Computed values

LiNbO3-type TiNiO3 by MGGAC (remark: not the ground state) => net moment 0.4 μB/atom; vs observed: TiNiO3 (R-3): saturation moment per atom = 0.446 μB (in a saturating field, 1.5 K, pulsed-field magnetisation)
tetragonal Co3Al2 (P4/mmm, No. 123), (001) in-plane biaxial strain of +1.5% by DFT-PBEsol => net moment 0.4 μB/atom
CoPtNiSi3 (Pmm2), -1% biaxial strain in the (100) plane by DFT-r2SCAN => density of states within about 0.2 eV of the Fermi level 0.526 states/eV per atom, energy relative to the unstrained cell 0.829 meV/atom, mean in-plane stress, positive in tension -0.795 GPa
trigonal ZrTi4Se10 (P-3m1, No. 164), at 4 GPa by GFN1-xTB (tight binding) (remark: doubtful: it relaxed to a cell whose proportions differ from the given one's by over 8%) => density of states within about 0.4 eV of the Fermi level 1.664 states/eV per atom
monoclinic PbGeBr4 (C2/m, No. 12) by DFT (LDA) => theoretical band gap 2.0 eV
PtSi (Pmmn) by DFT-HSE06 => energy of formation -0.7 eV/atom; vs observed: PtSi (Pnma): formation enthalpy = -120 kJ/mol, or -0.62 eV/atom (298.15 K)
Ir5Zn3 (Cmmm) by DFT-HSE06 => theoretical band gap 0.0 eV
tetragonal Ba3Ga2O6 (I4/mmm, No. 139), at 5 GPa by DFT-r2SCAN => volume 15 Å³/atom